crystal, space group, system, theory, remark, result, measured
zinc blende SiGe, -, "Sn_Ge defect, an ordered alloy, charge 0, atom: Si with 3 Ge at 2.39 Å and 1 Sn at 2.54 Å, 2.5 Å from the defect", PBEsol ΔSCF on r2SCAN geometries, "such values missed their lab check; metastable, as the same atoms form a lower defect; one k-point can split like atoms by about 0.3 eV; the frozen core may make Si's shifts 10 to 20% too large", Si 2p XPS chemical shift relative to the defect-free host -0.15 eV, -
amorphous SiO2 with 4.1 OH per nm², -, "reaction O-H* + Hf(NEtMe)4 → O-Hf(NEtMe)3* + HNEtMe (with further changes of bonds; Hf(NEtMe)4 = tetrakis(ethylmethylamido)hafnium), 1.45 nm² cell, gas at 10 Pa", transition-state theory on r2SCAN+rVV10, this method missed its lab check on sticking probabilities; an upper limit; no saddle was found; one patch of a glass that a learned potential made; other bonds change too; the slab has a lower form, "common logarithm of the net per-site reaction rate in s⁻¹ at 150 °C, competition from other reactions ignored 4.1; common logarithm of the net per-site reaction rate in s⁻¹ at 250 °C, competition from other reactions ignored 4.1; common logarithm of the net per-site reaction rate in s⁻¹ at 350 °C, competition from other reactions ignored 4.0; common logarithm of the net per-site reaction rate in s⁻¹ at 450 °C, competition from other reactions ignored 4.0", -
"surface reaction SiICH2CHCH2_ads → SiCH2CHCH2_ads + I_ads on CoSi(100), Co/Si termination", -, -, optB88-vdW//rev-vdW-DF2, not checked against measurements, "energy change of the surface reaction, each species adsorbed on its own 0.30 eV", -
LiPdGa2, Fm-3m, -, DFT (PBEsol), -, lattice parameter a 6.082 angstrom, a = 6.055 Å (diffraction)
uncovered (111) face of rhodium, -, "surface Rh atom (bonded to 9 Rh, and to Al of the adsorbate; level with the adsorbate-free surface's top heavy atom) beside intact adsorbed AlMe3, θ = 1.01 nm⁻²", RPBE ΔSCF on r2SCAN+rVV10 geometries, "its lab check passed, but had no case like this", BE(Rh 3d5/2) relative to the Fermi edge with single-line experimental calibration 306.80 eV; Rh 3d5/2 core-level shift with respect to the substrate line -0.42 eV, -
Ru(CH2CHCH2)(CH2CHCH) adsorbed on Ru(0001), -, -, RPBE//rev-vdW-DF2, the same calculation in rev-vdW-DF2 missed its lab check, "ΔEf (vs. Ru(s), CH4(g), H2(g)) 7.29 eV", -
"wz-AlN with Sc on 16.7% of all cation sites, added plane by plane to adjacent (0001) layers", -, fully relaxed Al40Sc8N48 supercell, r2SCAN+rVV10, -, "ε11^S (static, ⊥ c) 8.78; static dielectric constant parallel to c at constant strain, ε∥^S 10.03", -
YNi4Si, Cmmm, "r2SCAN structure, axes c < a < b", HSE06 + Boltzmann transport with a constant mean free path, the same calculation in r2SCAN missed its lab check, low-field ordinary Hall constant at 295 K for a field applied along the a direction (positive if hole-like) 0.455 ×10⁻¹⁰ m³/C; ordinary low-field Hall coefficient RH for B ∥ b at 295 K (negative for electrons) 0.474 ×10⁻¹⁰ m³/C; weak-field ordinary Hall constant at 295 K for a c-axis field (positive if hole-like) -1.09 ×10⁻¹⁰ m³/C; directionally averaged low-field Hall coefficient R0 at T = 295 K -0.053 ×10⁻¹⁰ m³/C, -
molecular O2 interstitial defect in a-InGaZnO4 cooled at a rate of 270 K ps⁻¹, -, "adjacent to a void, where the charge 0 state is a triplet O2 molecule with no metal bound to either O", DD-PBE0, "a learned potential made the glass; not checked against measurements, and a related check on crystals missed; one site in one model", transition level ε(0/-2) measured down from the CBM 0.65 eV; transition level ε(0/-1) measured down from the CBM 0.67 eV; transition level ε(-1/-2) measured down from the CBM 0.63 eV, -
Al5Mo, R-3c, "V_Al defect, aluminum site at Wyckoff position 18e", DFT (r2SCAN), -, relaxation volume in a 192-site supercell -4.4 Å^3; minimum distance between the vacant lattice site and Al 2.54 angstrom, -
Al3Nb, I4/mmm, "off-center substitutional F at the Al site, D0_22-ordered, aluminum site at Wyckoff 2b", r2SCAN + defect scattering theory, "not checked against measurements; only the initial slope, as a whole at.% may add far less", "average residual resistivity per at.% over crystal directions, dilute limit 260 μΩ cm per at.%; dρ_0,a/dc (c → 0) 270 μΩ cm per at.%; out-of-plane (c-axis) residual resistivity per at.%, dilute limit 239 μΩ cm per at.%", -
C-doped polar orthorhombic ZrO2 (Pca2₁) with C on 3.12% of cation sites, -, "no applied stress, random alloy modelled by one Zr31CO64 SQS, single-domain, axis convention: 1 the longest axis, 3 parallel to P on the fluorite-referenced branch", DFT (PBEsol), not checked against measurements, elastic modulus C44 75 GPa; elastic modulus C55 77 GPa; elastic modulus C66 108 GPa, -
Ti, P63/mmc, "F interstitial migration, fastest diffusion direction, nearly isotropic, p(F2) = 1 bar, assuming a dilute solution and no compound formation", r2SCAN+rVV10 + harmonic transition-state theory on rescaled r2SCAN geometries and vibrations, "not checked against measurements; beyond the dilute limit, so only a formal value", base-10 logarithm of the permeability in atoms per meter per second at 100 °C 51.7; base-10 logarithm of the permeability in atoms per meter per second at 400 °C 37.0; base-10 logarithm of the permeability in atoms per meter per second at 800 °C 30.3, -
"cyclo[CH2CH2CH2CH2CH](ads) on RuAl(100), Al-terminated", -, -, optB88-vdW//rev-vdW-DF2, the same calculation in rev-vdW-DF2 missed its lab check, "E_f (vs. CH4(g), H2(g)) 3.19 eV", -
In-site-doped InAs (F-43m) with 5.6×10²⁰ Cd atoms per cm³ (3.12% of that sublattice), -, "ordered neutral dopants, r2SCAN+rVV10 lattice parameters of the pristine host, spin-orbit coupling neglected", DFT (r2SCAN), not checked against measurements, number of free holes per dopant atom 1, -
free-standing wurtzite (P6_3mc) AlN(0001) slab with 6 cation layers, -, "2×2 in-plane cell, positive termination decorated with Cl⁻ and negative termination with H⁺, 3 of each per 33 Å²", LDA on r2SCAN+rVV10 geometries, not checked against measurements, "specific surface energy (mean of both faces, relative to the crystal and free HCl at 0 K) -0.02 J/m2; relative energy (bulk P63mc wurtzite plus free HCl at 0 K set to zero) -3.8 meV per cation; reaction energy relative to the bare film per pair of charges added to the surfaces, with uptake of HCl (negative if favorable) -5.176 eV", -